Calculated properties

DFT (r2SCAN) predicts that Mn2BeB2 in Cmmm has a formation energy of -0.34 eV/atom.

DFT (r2SCAN) predicts that the (311) magnesium scandium sulfide surface in No. 227 has a γ_surf of 0.81 J/m^2.

DFT (r2SCAN) gives the (210) antiperovskite CSc3Tl surface a work function Φ of 3.27 eV.

DFT (r2SCAN) gives double perovskite O6ScSr2Ta in No. 14 a formation energy of -3.50 eV/atom.

DFT (r2SCAN) gives CrScSe4V in No. 8 a formation energy of -1.29 eV/atom.

DFT (r2SCAN) predicts that La6Si2Zn in No. 189 has a formation energy of -0.46 eV/atom.

r2SCAN+rVV10 predicts that the (110) chalcopyrite cadmium silicon phosphide surface has a γ_surf of 0.95 J/m^2.

MPB, on r2SCAN with the gap of HSE06 gives tetragonal yttrium pyrogermanate a lower wavelength bound of a waveguide's anomalous-dispersion regime of 581 nm.

DFT (r2SCAN) gives Li2Si2SrZn2 in No. 166 a crystal density of 3.63 g/cm3, an energy relative to the most stable decomposition products of -13 meV per atom, an energy of cohesion of 2.88 eV/atom and a density of states at the Fermi energy of 0.21 per eV per atom.

Experiment gives Co4GaTb (alloy, P6/mmm) a saturation moment per atom of 0.6667 μB (4 K, magnetisation to 9 T). DFT (r2SCAN) gives Co4GaTb in No. 65 (remark: 4f moments left out) a highest magnetic moment on any atom of 1.87 Bohr magnetons, a magnetization of 0.00 T, an absolute spin polarisation at the Fermi level of 0.00 % and an energy change from FM to the most stable non-FM ordering of -25 meV per magnetic atom.

DFT (r2SCAN) predicts that Na2O4Rb2Ti in No. 121 has a formation energy of -2.23 eV/atom.

DFT (r2SCAN) predicts that O8SnTi3 in No. 3 has a crystal density of 4.98 g/cm3, an energy relative to the most stable decomposition products of 26 meV per atom and an energy of cohesion of 6.27 eV/atom.

Boltzmann equation in the hybrid HSE06 gives Ga10MgO16 in No. 160 (temperature: 300) an average κL at 300 K (HSE06, BTE) of 12.49 W/(m K), a lowest directional lattice thermal conductivity at 300 K from the Boltzmann transport equation with HSE06 of 12.18 W/(m K), a max/min LTC anisotropy at 300 K (DFT-HSE06 + BTE) of 1.08 and a mean relative phonon linewidth at 300 K (BTE, HSE06) of 1.73 %.

phonons alone in r2SCAN, at 300 K gives CRuV2 in No. 194 a conduction-electron mean free path at 300 K calculated with r2SCAN plus any correction for spin-orbit interaction of 2.7 nm and an electron-phonon resistivity ρe-ph at T = 300 K of 34.90 μΩ cm.

DFT (r2SCAN) predicts that HgMg3S4 in No. 31 (temperature: 300) has a κL,c(300 K) from DFT (r2SCAN) + phonon BTE of 4.21 W/(m K).

r2SCAN+U predicts that double perovskite barium nickel tungstate has a lowest optical phonon frequency at Γ of 124 1/cm.